Simulation summary

Q: What does PET-OMAD-S (machine-learned potential) give for Al3Ga3InSb7 (Cm)?
A: The formation energy is -0.11 eV per atom.

Task: estimate the GFN1-xTB (tight binding) result for ordered Si0.5Sn0.5 (Pm-3m).
Answer: energy relative to the P3m1 structure -115.6 meV/atom

Q: What does PET-MAD-S 1.6 (machine-learned potential) give for InSc2YN4 (I4/mmm) (-4.5% [110] uniaxial strain, lateral dimensions fixed)?
A: The energy relative to the unstrained cell is 29.73 meV/atom and the uniaxial stress, positive in tension is -17.62 GPa.

Task: estimate the r2SCAN+rVV10 result for Ti5CoSb2 (I4/mcm) (-1.5% biaxial strain in the (100) plane).
Answer: calculated band gap 0.00 eV

Q: What does PBEsol give for NiPtGeSi (Pmn2_1) (+1.5% axial strain in the [010] direction)?
A: The volume is 14.1 Å³ per atom.

Task: estimate the rSCAN result for caesium lead triiodide (CsPbI3) (I4/mcm) (+3.6% axial strain in the [100] direction).
Answer: calculated smallest direct gap 1.741 eV

Task: estimate the HSE06@PBE result for ordered GaTe0.25Se0.25S0.5 (P3m1).
Answer: calculated band gap 1.01 eV

Q: What does PBE give for sodium monosulfide (Na2S) (P6_3/mmc) (P = 4 GPa)?
A: The hole mass (harmonic mean over directions) is 0.562 m_e.

Q: What does MS2 give for ZnHgSiTe4 (I-4) (remark: doubtful: it includes the strain energy of another functional's geometry)?
A: The formation energy is -0.15 eV per atom.

Q: What does GW (G₀W₀@PBE) give for argutite (germanium(IV) oxide)?
A: The calculated band gap is 3.63 eV.
Experiment gives it a band gap of 4.68 eV (rutile).

Task: estimate the WC result for 2H-CuGaO2 (P63/mmc).
Answer: volume 11.0 Å³ per atom
In experiments on CuGaO2 (R-3m), the volume is 11.32 Å³/atom (diffraction).

Task: estimate the LDA (VWN) result for ordered Sr0.5Ca0.5O (P-6m2).
Answer: calculated band gap 2.97 eV

Q: What does HSE06 give for ordered W0.5Mo0.5O2 (P-6m2)?
A: The calculated band gap is 0.97 eV.

Q: What does PET-OMat-S (machine-learned potential) give for AlMg3 (Pm-3m)?
A: The bulk modulus is 35 GPa.

Task: estimate the r²SCAN result for PtIr (R-3m).
Answer: lattice constant a 2.767 Å, lattice constant c 13.38 Å, density 21.74 g/cm³, mean distance to the nearest neighbour 2.744 Å, shortest distance from Ir to its first shell of neighbours 2.744 Å and longest distance from Ir to its first shell of neighbours 2.767 Å

Q: What does PBEsol give for TiTa2Nb2N5 (R3m) (remark: doubtful: it includes the strain energy of another functional's geometry)?
A: The formation energy is -1.31 eV per atom.

Q: What does PBEsol give for rock-salt VC (Fm-3m)?
A: The density of states within about 0.2 eV of the Fermi level is 0.544 states/eV per atom, the mean Fermi velocity is 4.790 10⁵ m/s, the shear modulus (Hill average) is 226.1 GPa, the Young's modulus (Hill average) is 551.9 GPa, the elastic constant C11 is 703.9 GPa and the elastic constant C12 is 142.2 GPa.
In experiments on VC (Fm-3m), the shear modulus is 159 GPa and the Young's modulus is 434 GPa (297 K).

Q: What does PBE give for Cd2Ca2O3S (P4/mmm)?
A: The volume is 16.1 Å³ per atom.

Q: What does r²SCAN give for CoIrGe (P6_3/mmc) (P = 12 GPa)?
A: The calculated band gap is 0.00 eV.

Q: What does PBE give for CoLiF4 (P2_1/c) (remark: not the ground state)?
A: The shortest distance from Li to its first shell of neighbours is 2.011 Å and the longest distance from Li to its first shell of neighbours is 2.100 Å.

Task: estimate the PET-OMAD-S (machine-learned potential) result for GaIn2As3 (P3m1).
Answer: volume 26.4 Å³ per atom

Task: estimate the PBEsol result for SnPb2SSe2 (Immm).
Answer: longest distance from Se to its first shell of neighbours 3.065 Å

Task: estimate the LDA result for a sheet of GeGaSbTe4 (remark: doubtful).
Answer: electron affinity 5.21 eV

Q: What does PBEsol give for ordered Mg0.75Zn0.25O (P4/mmm) (P = 5 GPa) (remark: without LO-TO splitting)?
A: The highest zone-center phonon is 619 cm⁻¹.

Q: What does PBEsol give for ordered In0.5Ga0.5Te (I222) ((001)-plane biaxial strain: +2.4%)?
A: The volume is 29.0 Å³ per atom.

Task: estimate the TPSS result for CoVS4 (Cmmm) (remark: doubtful: it includes the strain energy of another functional's geometry).
Answer: formation energy -0.40 eV per atom

Task: estimate the LAK result for Zn3S2Se (I-4m2).
Answer: formation energy -1.04 eV per atom

Task: estimate the PBE+D3 result for a sheet of BiSbTe3 (+3% equibiaxial in-plane strain) (remark: doubtful).
Answer: ionization energy 4.50 eV

Task: estimate the SevenNet-0 (machine-learned potential) result for NbTiPb2O6 (P4/mmm) (remark: without LO-TO splitting).
Answer: highest zone-center phonon 463 cm⁻¹

Q: What does rev-vdW-DF2 give for ordered SnS0.5Se0.5 (Pmn2_1)?
A: The calculated band gap is 0.59 eV.

Task: estimate the PET-OMat-S (machine-learned potential) result for La2TaNbN4 (P-6m2) (remark: without LO-TO splitting).
Answer: highest zone-center phonon 657 cm⁻¹

Q: What does PBEsol give for ScNbSiGe (Pmc21) (on the lattice of ScVSiGe)?
A: The mean distance to the nearest neighbour is 2.515 Å and the mean distance from the Nb site to its 7 nearest neighbours is 2.671 Å.